{"formula": "SiSe2 (silicon diselenide)", "sg": "#5", "case": "(001) biaxial strain, ε∥ = +2%, ε⊥ = 0", "xc": "HSE06@PBE", "calculated band gap [eV]": 2.22, "experimental value": "unstrained SiSe2 (phase not stated): band gap 2.4 eV"}
{"formula": "Rb2Fe2ZnO4", "sg": "#15", "xc": "PBE+U", "volume [Å³ per atom]": 16.7}
{"formula": "WNiAl3", "sg": "#107", "xc": "r2SCAN", "density of states within about 0.2 eV of the Fermi level [states/eV per atom]": 0.584}
{"formula": "Ta2VN3", "sg": "#174", "case": "(0001) plane strained biaxially by -1.5%", "xc": "LDA", "energy relative to the unstrained cell [meV/atom]": 10.79, "mean in-plane stress, positive in tension [GPa]": -11.18}
{"formula": "RuMo", "sg": "#156", "xc": "MACE-MPA-0 (machine-learned potential)", "volume [Å³ per atom]": 14.9}
{"formula": "MoSTe", "sg": "#160", "case": "(0001) biaxial strain, ε∥ = -2.4%, ε⊥ = 0", "xc": "LDA", "energy relative to the unstrained cell [meV/atom]": 18.98, "mean in-plane stress, positive in tension [GPa]": -6.340}
{"formula": "Ta2GeSn", "sg": "P3m1", "xc": "PBEsol", "density [g/cm³]": 10.46, "mean distance to the nearest neighbour [Å]": 2.677, "lattice constant a [Å]": 4.274, "lattice constant c [Å]": 5.553, "mean distance from the Ta site to its 4 nearest neighbours [Å]": 2.761}
{"formula": "NiAl5", "sg": "C2/m", "case": "+1.5% biaxial strain in the (001) plane", "xc": "r2SCAN", "longest distance from Ni to its first shell of neighbours [Å]": 2.802, "strain normal to the (001) plane [%]": -1.089}
{"formula": "AlTaO4 (aluminum tantalate)", "sg": "#115", "xc": "SevenNet-l3i5+D3(BJ) (machine-learned potential)", "formation energy [eV per atom]": -2.74}
{"formula": "Al3PAs2", "sg": "#119", "xc": "RPBE", "calculated band gap [eV]": 1.61}
{"formula": "RuCoNiSi6", "sg": "#44", "case": "external pressure of 16 GPa", "xc": "PBE", "volume [Å³ per atom]": 12.7}
{"formula": "α-nickel(II) sulfide", "case": "(0001) plane strained biaxially by +2%", "xc": "MACE-MPA-0 (machine-learned potential)", "remark": "without LO-TO splitting", "highest zone-center phonon frequency [cm⁻¹]": 258, "experimental value": "unstrained NiS (R3m): highest zone-centre phonon 370 cm⁻¹ (Raman)"}